DFT results

[r2SCAN+rVV10] Cd2SnGeAs4 (I-42m): volume per atom = 26.4 A^3/atom
[r2SCAN] Mn3NiPd4 (Fmmm): volume per atom = 14.3 A^3/atom
[r2SCAN] Ba2AgAu3As4 (P-4m2): volume per atom = 23.3 A^3/atom
[r2SCAN] Rb2MnIr3O12 (R-3m): volume per atom = 13.8 A^3/atom
[r2SCAN] Zr2CuAl2 (C2/m): volume per atom = 18.1 A^3/atom
[r2SCAN] half-Heusler YNiSb: volume per atom = 21.1 A^3/atom; vs lab value: volume 20.96 Å³/atom (diffraction)
[r2SCAN] Ca4CuIn3 (P4/mmm): volume per atom = 26.8 A^3/atom
[r2SCAN] TiSb2 (Pnma): volume per atom = 22.0 A^3/atom; vs lab value: TiSb2 (I4/mcm): volume 21.42 Å³/atom (293 K, diffraction)
[r2SCAN] Ta2Cr3Ge (R-3m): volume per atom = 13.9 A^3/atom
[r2SCAN] La3Ru2Au (P4/mmm): volume per atom = 23.8 A^3/atom
[r2SCAN] NaTbSiS4 (P2_1/m): volume per atom = 22.6 A^3/atom
[r2SCAN+U] LiFeGeO4 (Imma): volume per atom = 10.2 A^3/atom
[r2SCAN] Ti2Ni9Zn (P4/mmm): volume per atom = 11.2 A^3/atom
[r2SCAN] In3Sn (Fm-3m): volume per atom = 26.9 A^3/atom
[r2SCAN] ScNi2Sb (P63/mmc): volume per atom = 15.7 A^3/atom
[r2SCAN] W6Mn7 (R-3m): volume per atom = 13.7 A^3/atom
[r2SCAN+rVV10] C14H17N3 (P-1): volume per atom = 9.2 A^3/atom
[r2SCAN] Cu4Ag3 (C2/m): volume per atom = 14.0 A^3/atom
[r2SCAN] UAl3C3 (P6_3/mmc): volume per atom = 12.5 A^3/atom
[r2SCAN+rVV10] Cs2PoBr6 (Fm-3m): volume per atom = 36.5 A^3/atom; vs lab value: volume 36.87 Å³/atom (diffraction)
[r2SCAN+rVV10] C6H12CaN4O9S2 (P-1): volume per atom = 9.6 A^3/atom; vs lab value: volume 10.04 Å³/atom (298 K, diffraction)
[r2SCAN+rVV10] Ba2Zr6BBr17 (I4/m): volume per atom = 28.6 A^3/atom
[r2SCAN+U+rVV10] Ag4CuCl7 (Cm): volume per atom = 20.7 A^3/atom
[r2SCAN] Zn3Ga2Al (P6_3/mmc): volume per atom = 15.8 A^3/atom